Computed values

tetragonal TaRu (at 8 gigapascals) was studied in r²SCAN, where its a-axis length equals 3.021 angstrom, its c-axis length equals 3.364 angstrom, its D_calc equals 15.25 g cm⁻³, its average distance from each atom to its closest neighbor equals 2.719 angstrom, its shortest Ta nearest-neighbour distance equals 2.719 angstrom and its maximum first-shell bond length around tantalum equals 3.364 angstrom. When TaRu (L1_0, P4/mmm) at ambient pressure is measured, the density is 14.83 g/cm³. When TaRu (P4/mmm) at ambient pressure is measured, a = 3.155, c = 3.206 Å (diffraction).
rocksalt TiC (Fm-3m) was studied in r²SCAN, where its a-axis length equals 4.333 angstrom, its D_calc equals 4.889 g cm⁻³, its average distance from each atom to its closest neighbor equals 2.167 angstrom, its shortest C nearest-neighbour distance equals 2.167 angstrom and its maximum first-shell bond length around carbon equals 2.167 angstrom. In the lab, it shows a = 4.32 Å and a density of 4.92 g/cm³ (face centered cubic).